{"formula": "Ta4RhSi", "sg": "I422", "xc": "optB86b-vdW", "calculated band gap [eV]": 0.00}
{"formula": "MgHgSeTe", "sg": "Pmm2", "xc": "HSEsol", "calculated band gap [eV]": 1.16}
{"formula": "YPd5Al4", "sg": "P4/mmm", "case": "keeping the ScPd5Al4 lattice", "xc": "r2SCAN", "calculated band gap [eV]": 0.00}
{"formula": "TiSnS2Se2", "sg": "P-3m1", "xc": "HSE06+D3(BJ)", "calculated band gap [eV]": 0.82}
{"formula": "Rb2GeBr3Cl2I", "sg": "P1", "case": "Cm configuration, 40% heteroatomic pairs", "xc": "HSE06", "calculated band gap [eV]": 1.43}
{"formula": "In3Al2P5", "sg": "R3m", "case": "-2% biaxial strain parallel to (11-20)", "measured": "In3Al2P5 (alloy, P63mc): band gap 2.23 eV (nanostructure, 300 K, photoluminescence)", "xc": "HSE06", "calculated band gap [eV]": 1.62}
{"formula": "Ba5MgTe5S", "sg": "Cm", "xc": "PBEsol", "calculated band gap [eV]": 1.40}
{"formula": "CaCu2GeSe4", "sg": "I-4", "xc": "PBEsol", "calculated band gap [eV]": 0.26}